First-principles data

scheelite-type lutetium orthovanadate (I41/a), biaxially strained by -0.8% in the (001) plane | r2SCAN meta-GGA | cell volume per atom 11.3 Å^3/atom; vs experimental value: unstrained LuVO4 (I41/amd): volume = 12.80 Å³/atom (298 K, diffraction)
monoclinic bismuth yttrium indium oxide Bi2YInO6 (Pc), biaxially strained by +2.4% in the (001) plane | r2SCAN meta-GGA | cell volume per atom 15.1 Å^3/atom
monoclinic HfZrSe2Te2 (P2/m), +3% [100] uniaxial strain | DFT-LDA | cell volume per atom 26.4 Å^3/atom
orthorhombic Ti2RhAl3 intermetallic (Cmmm) | MACE-MPA-0 (machine-learned potential) | cell volume per atom 15.2 Å^3/atom
orthorhombic Cs2AuBi intermetallic (Cmcm) | SevenNet-0 (machine-learned potential) | cell volume per atom 45.1 Å^3/atom
tetragonal Fe2CoPt2Ni intermetallic (P4mm) | r2SCAN meta-GGA | cell volume per atom 12.9 Å^3/atom
AlB2-type zirconium diboride, -1% [1-100] uniaxial strain | r2SCAN meta-GGA | cell volume per atom 10.2 Å^3/atom; vs experimental value: unstrained ZrB2 (P6/mmm): volume = 10.18 Å³/atom (diffraction)
platinum | DFT (PBEsol) | cell volume per atom 15.0 Å^3/atom; vs experimental value: volume = 15.08 Å³/atom (diffraction)
B1 sodium fluoride, biaxially strained by -1.6% in the (001) plane | DFT (PBEsol) | cell volume per atom 12.1 Å^3/atom; vs experimental value: unstrained NaF (Fm-3m): volume = 12.49 Å³/atom (341 K, diffraction)
orthorhombic TiV2W intermetallic (Immm), biaxially strained by -2% in the (100) plane | MACE-MPA-0 (machine-learned potential) | cell volume per atom 14.6 Å^3/atom
cubic strontium cobalt tungstate (Fm-3m), biaxially strained by -0.8% in the (001) plane | PET-OMat-S (machine-learned potential) | cell volume per atom 12.8 Å^3/atom; vs experimental value: unstrained Sr2CoWO6 (P21/c): volume = 12.39 Å³/atom (diffraction)
orthorhombic Ca4Cs4AsPSb2 (Aem2) | PET-OMat-S+D3(BJ) (machine-learned potential) | cell volume per atom 38.5 Å^3/atom
tetragonal MnAl2 intermetallic (P4/mmm) | DFT-LDA (remark: doubtful) | cell volume per atom 15.0 Å^3/atom
orthorhombic Au3Cu intermetallic (Pmmn) | PET-OMat-S (machine-learned potential) | cell volume per atom 16.5 Å^3/atom; vs experimental value: Au3Cu (Pm-3m): volume = 15.58 Å³/atom (diffraction)
rhombohedral barium calcium bismuth bromide BaCaBiBr (R-3m), -3% [1-100] uniaxial strain | PET-OMAD-S (machine-learned potential) | cell volume per atom 38.1 Å^3/atom
chalcopyrite zinc germanium arsenide, +0.8% [100] uniaxial strain | HSE06 hybrid DFT | cell volume per atom 22.8 Å^3/atom; vs experimental value: unstrained ZnGeAs2 (I-42d): volume = 22.40 Å³/atom (diffraction)
hexagonal Sc2PBi (P63/mmc) | HISS+SOC | cell volume per atom 22.4 Å^3/atom
triclinic Pd2Cu13 intermetallic (P-1), biaxially strained by +3% in the (001) plane | PET-OMat-S (machine-learned potential) | cell volume per atom 12.6 Å^3/atom
trigonal CuZr2AsP (P3m1), pressurized to 5 GPa | DFT (PBEsol) | cell volume per atom 16.2 Å^3/atom
tetragonal Ta4Ru2NiAl9 intermetallic (P4mm), biaxially strained by -4.5% in the (001) plane | HSE06 hybrid DFT | cell volume per atom 14.7 Å^3/atom
orthorhombic strontium gold germanide SrAuGe2 (Cmcm), biaxially strained by +2% in the (001) plane | DFT (PBEsol) | cell volume per atom 22.8 Å^3/atom
GdCoPbSi2 (Aem2), at 2.5 GPa | PET-OMat-S (machine-learned potential) | cell volume per atom 18.9 Å^3/atom
cubic perovskite caesium lead iodide | r2SCAN meta-GGA | cell volume per atom 51.2 Å^3/atom; vs experimental value: CsPbI3 (Pnma): volume = 44.51 Å³/atom (295 K, diffraction)
Ag6In2BiSb (P-6m2) | optPBE-vdW | cell volume per atom 24.1 Å^3/atom